SrMg₁₁Pd in C2/m
functional: r2SCAN
mean atomic volume: 23.3 Å³ per atom

SrSi₂O₅ in Cmce
functional: r2SCAN
mean atomic volume: 10.2 Å³ per atom

Fe₆Si₂B in P6̄2m
functional: PBEsol
mean atomic volume: 10.4 Å³ per atom

CuHg₂AlTe₄ in Pmn2₁
functional: r2SCAN
mean atomic volume: 31.1 Å³ per atom

Co₃Be₅ in Cmmm
functional: r2SCAN
mean atomic volume: 8.3 Å³ per atom

Co₄Ni₃ in P6₃/m
functional: r2SCAN
mean atomic volume: 10.6 Å³ per atom

TlAgV₂O₆ in C2/c
functional: HSE06
mean atomic volume: 16.3 Å³ per atom
experiment: volume = 15.63 Å³/atom (diffraction)

Cr₇ReN₁₆ in P6̄m2
functional: r2SCAN
mean atomic volume: 8.1 Å³ per atom

Sr₃CuZr₄(AsO₄)₈ in P1
functional: PBEsol
mean atomic volume: 14.8 Å³ per atom

CaBi₄O₈ in P1̄
functional: r2SCAN
mean atomic volume: 17.1 Å³ per atom

Bi₂InNbO₇ in Pmma, no spin
functional: HSE06
mean atomic volume: 13.7 Å³ per atom

CdIn₂Se₂S₂ in F4̄3m
functional: r2SCAN
mean atomic volume: 25.0 Å³ per atom

RhPdSn in Pnma
functional: r2SCAN
mean atomic volume: 16.2 Å³ per atom

Sr5NiNb36O96 in Pm
functional: r2SCAN
mean atomic volume: 13.0 Å³ per atom

NbCuSi in Pnma
functional: r2SCAN
mean atomic volume: 13.9 Å³ per atom

Magnéli phase Ti₆O₁₁
functional: r2SCAN
mean atomic volume: 10.5 Å³ per atom
experiment: volume = 10.53 Å³/atom (diffraction)